Formula; Space group; System; experiment; Functional; Remark; Result
B27 TiSi; -; -; -; PBEsol; -; V/N 14.5 Å3/atom
trigonal Nb2CN; P-3m1; neutral Nb monovacancy, supercell size: 36 atoms; -; PBEsol; -; average DOS within approximately ±0.4 eV of the Fermi level 0.364 states/eV per atom
2H-SnS2; P-3m1; -; band gap 2.34 eV (indirect absorption edge at 5-300 K); HSE06; -; calculated E_gap 2.08 eV
monoclinic BiSnSbTe4; C2/m; sheet, 2 monolayers; -; r2SCAN+rVV10; -; calculated E_gap 0.61 eV
orthorhombic Th2SiGe; Pmc21; neutral Th monovacancy (next to 4 Ge and 3 Si), 32-atom supercell, referenced to the pure elements; -; PET-OMat-S (machine-learned potential); -; energy of formation 2.93 eV
rhombohedral CdMgTe2; R3m; (11-20) face, thickness t = 9.3 Å; -; PBE; -; electron affinity χ 3.72 eV
cubic SnZrBa2O6; Fm-3m; -; -; WC; -; V/N 14.3 Å3/atom
wurtzite MgTe; -; (10-10) face, thickness t = 12.0 Å; -; PW91; -; ionization potential 5.87 eV
Li3Ag3Sn2; Pmm2; -; -; PBE; -; "unit-cell parameter a 4.771 Å; b lattice parameter 6.133 Å; unit-cell edge length c 5.026 Å"
trigonal GeSe2; P-3m1; sheet, 4 monolayers; -; RPBE+SOC; -; average DOS within approximately ±0.2 eV of the Fermi level 0.245 states/eV per atom
Sr2MgWO6; I4/m; neutral Mg vacancy, 40-atom cell, from the pure elements; -; LAK; doubtful: it includes the strain energy of another functional's geometry; energy of formation 10.13 eV
hexagonal Cr2Rb3Cl9; P63/mmc; Cr-site W, 1 of 4 replaced; -; PBEsol; doubtful; M_tot per cell 6 μB
cubic Ge3N4; I-43d; neutral Ge interstitial, nitrogen-rich, 28 atoms/cell; -; r2SCAN; doubtful: it includes the strain energy of another functional's geometry; energy of formation 8.73 eV
chalcopyrite MgSiAs2; -; -; -; PBEsol; -; ΔE_f -0.29 eV atom⁻¹
monoclinic Bi3SbS3Te3; Pm; sheet, thickness 1 layer; -; PBE+D3(BJ); -; cleavage energy E_cl 0.40 J m⁻²
rhombohedral CdMgSTe; R3m; (11-20) face, thickness t = 4.3 Å; -; r2SCAN; -; electron affinity χ 3.23 eV
InGa2N3; P63mc; C substituting for N (next to 4 Ga), 5.56% C; -; PBEsol; -; "unit-cell parameter a 3.294 Å; unit-cell edge length c 16.30 Å; ⟨d⟩ from the doped site to its 4 NNs 1.983 Å; change in cell volume per atom 0.534 %"
monoclinic Sn3S2Se3Te; Cm; sheet, 2 monolayers; -; PBE+D3(BJ); -; average DOS within approximately ±0.2 eV of the Fermi level 0.103 states/eV per atom
chalcopyrite SnBeP2; -; (110) face, thickness t = 5.7 Å; -; PBEsol; -; "average nearest-neighbour interatomic distance 2.218 Å; slab thickness between the outermost nuclei 4.393 Å; minimum distance between any two atoms 2.112 Å"
orthorhombic Ga4PAs3; Amm2; -; -; PBEsol; -; "unit-cell parameter a 3.961 Å; b lattice parameter 7.925 Å; unit-cell edge length c 11.21 Å; D_calc 5.046 g/cc; average nearest-neighbour interatomic distance 2.405 Å; average distance from Ga to its 4 nearest neighbors 2.427 Å"
tetragonal Pb2SSe; P4mm; (110) face, thickness t = 15.3 Å; -; PBE; -; "average nearest-neighbour interatomic distance 2.852 Å; slab thickness between the outermost nuclei 12.21 Å; minimum distance between any two atoms 2.766 Å"
monoclinic Fe2Te3S; Pm; -; -; PBEsol; -; V/N 18.6 Å3/atom
monoclinic Zn3CdO4; Cm; -; Zn3CdO4 (alloy, P63mc): band gap 2.46 eV (film, near-band-edge luminescence); PBEsol; -; calculated E_gap 0.27 eV
K2NbBiO6; Fm-3m; Ta substituting for Nb, 1 in 4; -; PBE; -; "unit-cell parameter a 8.248 Å; ⟨d⟩ from the doped site to its 6 NNs 1.997 Å; change in cell volume per atom -0.012 %"